Computed values

At the HSE level, rhombohedral F₃NO₄Sn₃ (R3) (under 2.5 GPa) (remark: doubtful: two programs disagree under PBEsol) shows a volume of 16.2 A^3/atom. According to LDA, hexagonal ordered Mg₀.₇₅Zn₀.₂₅O (P6̄m2) (+0.75% (0001) biaxial strain) has a volume of 11.0 A^3/atom. According to r2SCAN+rVV10, hexagonal perovskite BaNiO₃ (+1.5% (101̄0) biaxial strain) has a volume of 13.3 A^3/atom. Experiment gives unstrained BaNiO3 (P63/mmc) a volume of 13.20 Å³/atom (diffraction). At the PET-OMat-S (machine-learned potential) level, tetragonal intermetallic SrScAg₅ (I4̄m2) shows a volume of 21.9 A^3/atom. At the LDA level, monoclinic ZrS₃ (zirconium sulfide) (P2₁/m) (uniaxial [100] strain of +2%) shows a volume of 19.9 A^3/atom. According to HSE, rhombohedral CaIrGe₂ (calcium iridium germanide) (R3̄m) has a volume of 19.5 A^3/atom. According to WC, tetragonal intermetallic ScW₂Al₄ (I4/mmm) has a volume of 16.4 A^3/atom. According to GGA-PBEsol, tetragonal O₄SZn (I4̄) has a volume of 15.0 A^3/atom. Measurements on O4SZn (Pnma) find a volume of 11.55 Å³/atom (diffraction). According to GGA-PBEsol, CaPbC4N4S4 (C2) has a volume of 17.5 A^3/atom. At the GGA-PBEsol level, orthorhombic ordered Ge₀.₂₅Si₀.₇₅ (Pmmn) (-1.5% (001) biaxial strain) shows a volume of 20.2 A^3/atom. According to GGA-PBEsol, CaCdSn2O6 (Imm2) has a volume of 12.4 A^3/atom. According to HSE06+D3, orthorhombic HRhS₂ (Pmn2₁) (-2% (010) biaxial strain) has a volume of 15.5 A^3/atom. According to HISS, cubic intermetallic Nb₃Ru (Fm3̄m) (under 15 GPa) has a volume of 15.4 A^3/atom. According to r²SCAN, WC-type SeZr (P6̄m2) has a volume of 20.1 A^3/atom. According to r²SCAN, Zr3CoNi2Ga3 (P-62m) has a volume of 15.5 A^3/atom. At the r2SCAN-L level, cubic NiGe (nickel germanide) (Pm3̄m) shows a volume of 13.0 A^3/atom. When NiGe (Pnma) is measured, the volume is 13.40 Å³/atom (diffraction). According to LDA, orthorhombic CSi₇ (Pmm2) has a volume of 16.9 A^3/atom. At the vdW-DF-cx level, Cd5SeTe4 (Imm2) shows a volume of 33.4 A^3/atom. At the PET-OMAD-S+D3(BJ) (machine-learned potential) level, InAl3P4 (Pmm2) shows a volume of 21.0 A^3/atom. At the r2SCAN+D3(BJ) level, monoclinic InTaO₄ (indium tantalum oxide) (C2/m) shows a volume of 14.2 A^3/atom. When InTaO4 (P2/c) is measured, the volume is 11.98 Å³/atom (diffraction). According to PET-MAD-S 1.6+D3(BJ) (machine-learned potential), K2MgH3F (Immm) (at 4.5 GPa) has a volume of 13.4 A^3/atom. At the WC level, cubic ZnNiP (zinc nickel phosphide) (F4̄3m) shows a volume of 13.4 A^3/atom. At the AM05 level, tetragonal intermetallic V₂Os₃ (I4/mmm) shows a volume of 13.5 A^3/atom. At the GGA-PBEsol level, cubic MgRuCuSi (magnesium ruthenium copper silicide) (F4̄3m) shows a volume of 13.0 A^3/atom. At the GGA-PBEsol level, MgV4AlC2 (P-6m2) shows a volume of 12.3 A^3/atom. According to GGA-PBEsol, rhombohedral Ag₃NbSeTe₃ (R3m) has a volume of 25.6 A^3/atom. According to HISS+SOC, tetragonal intermetallic VPd (P4/mmm) has a volume of 13.7 A^3/atom. At the PET-OMAD-S (machine-learned potential) level, tetragonal BaAgCuAs₂ (barium silver copper arsenide) (I4̄m2) shows a volume of 21.3 A^3/atom. According to r2SCAN+D3(BJ), trigonal S₃Se₃Sn₂Zr (P3m1) has a volume of 24.6 A^3/atom. According to GGA-PBEsol, cubic CrAg₃Te₄ (chromium silver telluride) (P4̄3m) has a volume of 31.7 A^3/atom. According to GGA-PBEsol, orthorhombic C₂Hf₃N₂Nb (Cmmm) has a volume of 11.5 A^3/atom. At the GGA-PBEsol level, orthorhombic intermetallic CaHg₂ (Imma) shows a volume of 24.3 A^3/atom.